Q: What does HSE06@PBE give for tetragonal hafnium oxide ((001) in-plane biaxial strain of -2.4%)?
A: The calculated VBM–CBM gap is 6.27 eV.
Experimentally, unstrained HfO2 (amorphous) has a band gap of 5.7 eV (electron energy loss spectroscopy).

Task: estimate the DFT-HSE06 result for TaVO5 [P21/m] (+3% biaxial strain in the (010) plane).
Answer: calculated VBM–CBM gap 3.13 eV

Q: What does DFT-PBEsol give for ThRu2Ge2 [I4/mmm]?
A: The electronic density of states near the Fermi level (within about 0.2 eV) is 0.492 states/eV per atom, the shear modulus (VRH average) is 75.35 GPa, the isotropic Young's modulus in the Voigt–Reuss–Hill (VRH) scheme is 196.7 GPa, the single-crystal elastic constant C11 is 250.1 GPa, the single-crystal elastic constant C12 is 150.7 GPa and the single-crystal elastic constant C13 is 114.3 GPa.

Task: estimate the HSE06@PBE result for chalcopyrite magnesium silicon phosphide (uniaxially strained by +1.6% along [001]).
Answer: calculated VBM–CBM gap 2.04 eV
Experiment gives unstrained MgSiP2 (chalcopyrite, I-42d) a band gap of 2.34 eV (UV-vis-NIR transmittance).

Task: estimate the DFT-PBE result for PbFe2ZrO6 [R3] (uniaxially strained by +2% along [0001]).
Answer: ⟨ε_⊥⟩ -0.393 %

Q: What does DFT-r2SCAN give for YHf2Nb [Pmm2]?
A: The ΔE_f is 0.21 eV/atom.

Q: What does DFT-PBE give for NbSiC2 [P63mc]?
A: The ΔE_f is 0.10 eV/atom.

Task: estimate the DFT-r2SCAN result for titanium nitride (uniaxially strained by +1.5% along [111]).
Answer: atomic volume 9.6 Å^3/atom
When unstrained TiN (Fm-3m) is measured, the volume is 9.49 Å³/atom (diffraction).

Q: What does PBE+D3(BJ) give for zinc-blende CdSe [F-43m]?
A: The shear modulus (VRH average) is 13.64 GPa, the isotropic Young's modulus in the Voigt–Reuss–Hill (VRH) scheme is 37.54 GPa, the single-crystal elastic constant C11 is 60.23 GPa, the single-crystal elastic constant C12 is 45.44 GPa and the single-crystal elastic constant C44 is 20.54 GPa.
When CdSe (F-43m) is measured, the Young's modulus is 53 GPa (film, on GaSb (211)B substrate, nanoindentation). When CdSe (P63mc) is measured, the shear modulus is 15.3 GPa.

Task: estimate the DFT-PBEsol result for an atomically thin sheet of AlFeP2S6.
Answer: unit-cell edge length a 5.859 Å, mean nearest-neighbour (NN) spacing 2.142 Å, geometric thickness (center to center of the outermost atoms) 3.015 Å, distance from iron to the closest atom in its first coordination shell 2.455 Å and largest Fe–ligand distance in the first coordination shell 2.455 Å

Task: estimate the DFT-PBEsol result for Sc5InN6 [C2/m] ((100) in-plane biaxial strain of +0.5%).
Answer: largest Sc–ligand distance in the first coordination shell 2.284 Å and lattice strain perpendicular to the (100) planes -0.264 %

Q: What does DFT-PBEsol give for Pb2TiSnO6 [P4mm] (uniaxially strained by +0.5% along [001])?
A: The ⟨ε_⊥⟩ is -0.150 %.

Q: What does optB86b-vdW give for AlB2N3 [Cm]?
A: The conduction-band effective mass is 0.96 m_e.

Task: estimate the PET-MAD-S 1.6 (machine-learned potential) result for ordered HgS0.5Te0.5 [P3m1].
Answer: ΔE_f -0.18 eV/atom

Task: estimate the DFT-PBE result for MgLa2O4 [I4/mmm] ((001) in-plane biaxial strain of -0.8%).
Answer: conduction-band effective mass 0.61 m_e

Task: estimate the PBE+D3(BJ) result for SbNbTe4 [P-6m2] (uniaxially strained by -1.2% along [1-100]).
Answer: electronic density of states near the Fermi level (within about 0.2 eV) 0.875 states/eV per atom, strain-induced change in total energy 0.326 meV per atom and uniaxial stress (tension positive) -0.363 GPa

Task: estimate the DFT-PBE result for In2GaSb3 [Pm] (+3% uniaxial strain along [001], other dimensions held).
Answer: strain-induced change in total energy 6.983 meV per atom and uniaxial stress (tension positive) 2.165 GPa

Q: What does SevenNet-l3i5 (machine-learned potential) give for ordered Hf0.75Ti0.25N [Pm-3m]?
A: The atomic volume is 11.2 Å^3/atom.

Task: estimate the GFN1-xTB (tight binding) result for ordered In0.5Al0.5P [P3m1] ((11-20) in-plane biaxial strain of -1%).
Answer: strain-induced change in total energy 1.843 meV per atom and mean in-plane normal stress in the tension-positive convention -1.242 GPa

Q: What does SCAN give for CSiO4 [P21]?
A: The calculated direct band gap is 6.504 eV.

Q: What does LAK give for Ti3SiO8 [P2/m] ((001) in-plane biaxial strain of -2.4%)?
A: The calculated direct band gap is 2.229 eV.

Q: What does DFT-r2SCAN give for Cs2AuTlI6 [P4/mmm] (at 2 GPa)?
A: The relative change in volume ΔV/V_0 is -8.620 %.

Q: What does DFT-r2SCAN give for an atomically thin sheet of titanium dibromide?
A: The unit-cell edge length a is 3.429 Å, the b-axis lattice constant is 6.198 Å, the mean nearest-neighbour (NN) spacing is 2.599 Å, the geometric thickness (center to center of the outermost atoms) is 3.791 Å, the distance from bromine to the closest atom in its first coordination shell is 2.576 Å and the largest Br–ligand distance in the first coordination shell is 2.848 Å.

Task: estimate the DFT-r2SCAN result for 3C-silicon carbide [F-43m] (at 6 GPa).
Answer: calculated direct band gap 5.093 eV
Experiment gives SiC (3C, F-43m) at ambient pressure a smallest direct gap of 6.0 eV (298 K).

Q: What does DFT (LDA) give for VNbCo6 [P4/mmm]?
A: The electronic density of states near the Fermi level (within about 0.2 eV) is 0.947 states/eV per atom.

Q: What does SevenNet-l3i5 (machine-learned potential) give for HfZr3O8 [Pmm2] (+1% biaxial strain in the (010) plane)?
A: The strain-induced change in total energy is 1.572 meV per atom and the mean in-plane normal stress in the tension-positive convention is 2.103 GPa.

Task: estimate the PET-OMat-S (machine-learned potential) result for CsRbSnI6 [F-43m] ((111) in-plane biaxial strain of +0.75%).
Answer: strain-induced change in total energy 0.271 meV per atom and mean in-plane normal stress in the tension-positive convention 0.107 GPa

Task: estimate the PET-OMat-S (machine-learned potential) result for In2GaNSb2 [P3m1].
Answer: ΔE_f 0.18 eV/atom

Task: estimate the DFT-PBE result for cubic SrTiO3 [Pm-3m] (-3% biaxial strain in the (111) plane).
Answer: calculated direct band gap 2.067 eV
In experiments on unstrained SrTiO3 (cubic perovskite, Pm-3m), the smallest direct gap is 3.75 eV (Γ-Γ).

Task: estimate the DFT-PBEsol result for L10 iron palladium.
Answer: electronic density of states near the Fermi level (within about 0.2 eV) 0.632 states/eV per atom, Fermi velocity averaged over the Fermi surface 4.690 10⁵ m/s, DOS spin polarization near E_F -57.60 %, shear modulus (VRH average) 90.78 GPa, isotropic Young's modulus in the Voigt–Reuss–Hill (VRH) scheme 236.0 GPa and max. atomic spin moment m_s 2.869 μ_B
When FePd (P4/mmm) is measured, the ordered moment is 3.01 μB (for Fe, extrapolated from room temperature to 0 K, by neutron diffraction).

Task: estimate the DFT-HSE06 result for Y2LuScO6 [P-6m2].
Answer: calculated VBM–CBM gap 4.88 eV

Task: estimate the DFT-r2SCAN result for B2 CoAl [Pm-3m].
Answer: ΔE_f -0.57 eV/atom
Measurements on it find a formation enthalpy of -108 kJ/mol.